DFT results

gallium monosulfide (R-3m), aluminum replacing gallium (AlGa), 12.5% Al
functional: LDA
calculated widest DOS gap near the Fermi level E<sub>F</sub>: 1.356 eV
calculated highest occupied to lowest unoccupied eigenvalue gap: 1.356 eV
measured: GaS (3-layer polytype, R-3m): band gap 2.55 eV (film, room-temperature photoluminescence)

inverse spinel diiron nickel tetraoxide (Imma), gold replacing nickel (AuNi), 1 in 4
functional: HSE
remark: doubtful
calculated widest DOS gap near the Fermi level E<sub>F</sub>: 0.637 eV
calculated highest occupied to lowest unoccupied eigenvalue gap: 0.637 eV
cell spin magnetic moment: 37 Bohr magnetons
largest single-site spin moment (m<sub>max</sub>): 4.263 Bohr magnetons